Computed values

When CaGa2O4 (Pna21) is calculated with RPBE, the average volume per atom is 14.1 A^3/atom. When it is measured, the volume is 12.69 Å³/atom (diffraction).
When Pb2MnO4 (P-421c) is calculated with r²SCAN+D4, the average volume per atom is 15.0 A^3/atom. Experiment gives Pb2MnO4 (P-421c) a volume of 14.98 Å³/atom (diffraction).
When Ni2TiAl (Fm-3m) is calculated with HSE06+D3, the average volume per atom is 11.9 A^3/atom.
We ran optB86b-vdW on rocksalt RbF and found that its average volume per atom is 22.4 A^3/atom. When RbF (Fm-3m) is measured, the volume is 22.43 Å³/atom (diffraction).
When monoclinic CdSiO3 is calculated with r²SCAN+D3, the average volume per atom is 12.6 A^3/atom. Experiment gives CdSiO3 (P21/c) a volume of 12.62 Å³/atom (293 K, diffraction).
We ran vdW-DF3-opt2 on orthorhombic IrSe2 (Pnma, No. 62) and found that its average volume per atom is 19.9 A^3/atom. Experiment gives it a volume of 19.35 Å³/atom (diffraction).
We ran AM05 on monoclinic NaSbS2 and found that its average volume per atom is 24.0 A^3/atom. Experiment gives NaSbS2 (P-1) a volume of 23.95 Å³/atom (diffraction).
When hexagonal P4O10 (R3c) is calculated with PBE+D3, the average volume per atom is 14.5 A^3/atom. In the lab, it shows a volume of 14.59 Å³/atom (diffraction).
When hexagonal Laves phase CaMg2 is calculated with r²SCANh, the average volume per atom is 28.4 A^3/atom. Experiment gives CaMg2 (P63/mmc) a volume of 28.62 Å³/atom (diffraction).
We ran r2SCAN on orthorhombic Sr2Si5N8 (Pmn21, No. 31) and found that its average volume per atom is 12.1 A^3/atom.
When cubic Laves phase GdRh2 is calculated with PBE, the average volume per atom is 18.1 A^3/atom.
We ran rev-vdW-DF2 on C14 TiCr2 and found that its average volume per atom is 13.2 A^3/atom. Experiment gives it a volume of 14.05 Å³/atom (diffraction).
We ran r²SCAN-L on CdP4 (P21/c) and found that its average volume per atom is 20.8 A^3/atom. Experimentally, CdP4 (P21/c) has a volume of 20.67 Å³/atom (diffraction).
When CdI2-type CoBr2 is calculated with LAK, the average volume per atom is 26.0 A^3/atom.
When α-Zr (P63/mmc, No. 194) is calculated with B3LYP, the average volume per atom is 24.1 A^3/atom. In the lab, Zr (P63/mmc) shows a volume of 23.28 Å³/atom (diffraction).
We ran r²SCANh on anti-CdI2-type Ta2C and found that its average volume per atom is 13.7 A^3/atom. Experiment gives it a volume of 13.77 Å³/atom (293 K, diffraction).
We ran rev-vdW-DF2 on orthorhombic Ir2S3 (Pbcn, No. 60) and found that its average volume per atom is 15.9 A^3/atom.
We ran PBE on trigonal FeI2 (P-3m1, No. 164) and found that its average volume per atom is 35.4 A^3/atom.
When CdSiP2 (I-42d) is calculated with revTPSS, the average volume per atom is 21.2 A^3/atom.
We ran BEEF-vdW on Rh2FeSn (I4/mmm) and found that its average volume per atom is 15.5 A^3/atom.
We ran r2SCAN on Ca3Cr2Si3O12 (Ia-3d) and found that its average volume per atom is 10.8 A^3/atom. In experiments on Ca3Cr2Si3O12 (Ia-3d), the volume is 10.79 Å³/atom (diffraction).
When triclinic TlInP2Se6 (P-1, No. 2) is calculated with optB86b-vdW, the average volume per atom is 26.5 A^3/atom. As measured, it has a volume of 26.06 Å³/atom (175 K, diffraction).
When B2 ScCu is calculated with BEEF-vdW, the average volume per atom is 17.5 A^3/atom. Measurements on it find a volume of 17.26 Å³/atom (diffraction).
When cubic Cu3N (Pm-3m, No. 221) is calculated with rev-vdW-DF2, the average volume per atom is 13.8 A^3/atom. In experiments on it, the volume is 13.87 Å³/atom (diffraction).